DFT results

Compound	Space group	Case	Functional	Result	lab value
Nb2MoRu	P4/mmm	-	DFT (r2SCAN)	lattice constant a 3.193 Å; lattice constant c 6.378 Å; density 9.778 g/cm³; mean distance to the nearest neighbour 2.759 Å	-
Ga4B3N7	R3m, #160	-	hybrid DFT (HSE06)	lattice constant a 2.931 Å; lattice constant c 50.61 Å; density 5.417 g/cm³; mean distance to the nearest neighbour 1.697 Å	-
Sr2Au4AgSn3	P-4m2	-1% biaxial strain in the (001) plane	DFT (r2SCAN)	lattice constant a 4.683 Å; lattice constant c 11.13 Å; density 9.709 g/cm³; mean distance to the nearest neighbour 2.878 Å; shortest distance from Ag to its first shell of neighbours 2.760 Å; longest distance from Ag to its first shell of neighbours 2.760 Å	-
Ti6C3S2	C2/m, #12	(100) biaxial strain, ε = +2%	DFT (r2SCAN)	lattice constant a 5.428 Å; lattice constant b 9.685 Å; lattice constant c 5.987 Å; density 4.318 g/cm³; mean distance to the nearest neighbour 2.176 Å; shortest distance from C to its first shell of neighbours 2.080 Å	-
tantalum palladium telluride (TaPdTe4)	Cm, #8	(100) biaxial strain, ε = +1%	r2SCAN+rVV10	lattice constant a 14.02 Å; lattice constant b 3.856 Å; lattice constant c 6.552 Å; density 8.218 g/cm³; mean distance to the nearest neighbour 2.707 Å; shortest distance from Pd to its first shell of neighbours 2.710 Å	-
PbSi2Ge3	C2221, #20	-	DFT (r2SCAN)	lattice constant a 5.804 Å; lattice constant b 17.28 Å; lattice constant c 5.775 Å; density 5.518 g/cm³; mean distance to the nearest neighbour 2.455 Å	-
sodium zinc tin telluride (Na2ZnSnTe4)	I-4, #82	-	hybrid DFT (HSE06)	lattice constant a 7.157 Å; lattice constant c 11.35 Å; density 4.230 g/cm³; mean distance to the nearest neighbour 2.786 Å	-
lithium iron oxide (LiFeO2)	I41/amd, #141	-	DFT-PBEsol	lattice constant a 3.988 Å; lattice constant c 8.126 Å; density 4.870 g/cm³; mean distance to the nearest neighbour 1.953 Å	a = 4.047, c = 8.749 Å (X-ray powder diffraction); LiFeO2 (cubic, Fm-3m): density 4.368 g/cm³ (single crystal)